First-principles data

Zn3InAlO6 (R3m, No. 160), thallium incorporated on the zinc sublattice (Tl_Zn) (site 1 of 3), 1 in 12
functional: r²SCAN
substitution energy: 3.04 eV

TiMoSi4 (F222, No. 22), niobium incorporated on the molybdenum sublattice (Nb_Mo), 1 in 6
functional: GGA-PBEsol
density of states N(E) averaged over approximately EF ± 0.4 eV: 0.357 states/eV per atom

monoclinic HfO2 (P21/c), (001) surface, 5.2 Å film
functional: LDA
calculated Eg: 4.18 eV
experiment: bulk HfO2 (monoclinic, P21/c): band gap = 5.8 eV

AuCu3-type YIn3
functional: r²SCAN
volume per atom: 24.6 Å³/atom
experiment: volume = 24.33 Å³/atom (diffraction)